DFT results

| compound | space group | system | method | remark | result | experiment |
|---|---|---|---|---|---|---|
| Gd2TeO6 | P212121 | - | HSE06 | - | formation energy -2.57 eV per atom | - |
| Ho4AlS2 | Cmcm, No. 63 | (023) facet | r2SCAN+rVV10 | - | workfunction 3.29 eV | - |
| ZnAl2Se2S2 | C2 | - | r2SCAN | - | D_calc 3.59 g/cm^3; formation energy ΔE_cp relative to the most competing phases 9 meV/atom; cohesive energy per atom 3.89 eV per atom | - |
| Cu2CdSiS4 | Pmn2_1, No. 31 | - | r2SCAN+rVV10 | - | volume per atom 18.9 Å^3/atom | volume 19.24 Å³/atom (diffraction) |
| CuGa2AsS2 | I-4m2, No. 119 | - | r2SCAN+rVV10 | - | shear modulus G 41 GPa; Young's modulus of elasticity 105 GPa | - |
| Ba2Mg(CO3)3 | P31c | (0001) surface | r2SCAN | may be polar | surface energy 1.93 J m-2 | - |
| Li5IrZn2 | R-3m, No. 166 | double counting: fixed, bands: pbesol, kelvin: 600 | PBEsol+DMFT at 600 K with a fixed double counting, paramagnetic | - | charge gap of the paramagnetic DMFT solution 0.0 eV; effective mass enhancement from dynamical mean-field theory 1.00; γ_DMFT per f.u. 7.6 mJ/(mol K²); largest long-lived local moment of the paramagnet along a single axis from dynamical mean-field theory 0.00 μ_B; largest unscreened (instantaneous) local moment along one axis within DMFT 1.05 μ_B | - |
| Gd2HgO4 | P-3m1 | - | HSE06 | - | formation energy -2.66 eV per atom | - |
| TeCl | C2/m | (100) surface | r2SCAN+rVV10 | - | surface energy 0.18 J m-2 | - |
| BaPt2As2 | P4/nmm | - | r2SCAN | - | volume per atom 21.1 Å^3/atom | - |
| Fe4Co | Cmmm, No. 65 | - | r2SCAN | - | highest magnetic moment on any atom 2.87 μ_B; net magnetization 2.50 T; absolute spin polarisation at the Fermi level 41 %; energy gain of the FM state over the most stable alternative spin configuration 76 meV per magnetic atom | - |
| Ba2CuOsO6 | I4/mmm | (101) surface | r2SCAN | - | surface energy 0.61 J m-2 | - |
| Rb2Sr(CO3)2 | R-3m, No. 166 | - | r2SCAN | - | D_calc 3.61 g/cm^3; formation energy ΔE_cp relative to the most competing phases 5 meV/atom; cohesive energy per atom 5.38 eV per atom | - |
| Ag3Sb | Pmmn, No. 59 | - | r2SCAN | - | magnetic moment 0.00 μ_B/atom | - |
| ScTi3N4 | R-3m, No. 166 | - | isotropic Eliashberg theory in r2SCAN | - | T_c (iso. Eliashberg, r2SCAN) 6.0 K | - |
| CaY2Te4 | P2/m, No. 10 | - | r2SCAN+rVV10 | - | D_calc 5.06 g/cm^3; formation energy ΔE_cp relative to the most competing phases 13 meV/atom; cohesive energy per atom 4.73 eV per atom | - |
| CuGeO3 | P2_1/c, No. 14 | - | r2SCAN+U | - | magnetic moment 0.00 μ_B/atom | - |
| GaZrNbO6 | P4_2nm, No. 102 | - | HSE06 | - | theoretical lowest direct bandgap 3.77 eV | - |
| L12 Mn3Ge | Pm-3m, No. 221 | - | r2SCAN | - | formation energy -0.13 eV per atom | - |
| SrLa2Al2O7 | Cmmm, No. 65 | - | r2SCAN+rVV10 | - | magnetic moment 0.00 μ_B/atom | - |
| In2GeSe | I-42d, No. 122 | - | HSE06 | - | magnetic moment 0.00 μ_B/atom | - |
| V2GaN | P6_3/mmc, No. 194 | - | PBEsol | - | volume per atom 11.4 Å^3/atom | - |
| WRu7 | P-6m2, No. 187 | - | r2SCAN | - | B_0 336 GPa | - |
| GaAsS3 | Cmc2_1, No. 36 | - | rev-vdW-DF2 | - | volume per atom 21.8 Å^3/atom | - |
| Fe5Co4 | I4/mmm, No. 139 | - | r2SCAN | - | highest magnetic moment on any atom 3.09 μ_B; net magnetization 2.48 T; absolute spin polarisation at the Fermi level 20 %; energy gain of the FM state over the most stable alternative spin configuration 101 meV per magnetic atom | - |
| ScRh2Pb | Fm-3m | - | r2SCAN | - | highest magnetic moment on any atom 0.39 μ_B; net magnetization 0.13 T; absolute spin polarisation at the Fermi level 28 %; energy gain of the FM state over the most stable alternative spin configuration 15 meV per magnetic atom | - |
| Ca3SiBr2 | C2/m | - | derived from diffusion Monte Carlo on cohesion (with LDA's fixed nodes) and from the RPA on formation and cohesion (on r2SCAN's orbitals) | - | cohesive energy missed by the RPA 0.24 eV per atom | - |
| AgCuI2 | I-42d, No. 122 | - | the RPA on a second structure type (on r2SCAN's orbitals) | - | RPA total energy of the α-NaFeO2-type polymorph relative to this structure 113 meV/atom; absolute RPA energy difference from the α-NaFeO2-type structure 113 meV/atom | - |
| gamma-MgAgSb | - | - | derived from VASP (r2SCAN) and from the RPA on the volume (on r2SCAN's orbitals) | - | decrease in size with the random phase approximation 1.6 % | - |
| ScV2Ga4 | I4/mmm, No. 139 | (001) facet | r2SCAN | - | surface energy 1.65 J m-2 | - |
| Cu2InAlS4 | I-4 | - | HSE06 | - | magnetic moment 0.00 μ_B/atom | - |
| NiAuSn | Pnma, No. 62 | (111) facet, treated as non-magnetic | r2SCAN | - | workfunction 4.56 eV | - |